{"formula": "Ba2Fe4Cr2O11 (barium iron chromium oxide)", "sg": "R3", "case": "double counting: following, kelvin: 600", "xc": "PBEsol+DMFT at 600 K", "share of the density of states projected onto magnetic ions at the poorer gap edge in dynamical mean-field theory (0 if there is no gap or a wide band sets it) [%]": 28}
{"formula": "AgHgSBr", "sg": "P31", "experiment": "AgHgSBr (Pmma): volume = 26.49 Å³/atom (diffraction)", "xc": "r2SCAN+rVV10", "volume [A^3/atom]": 26}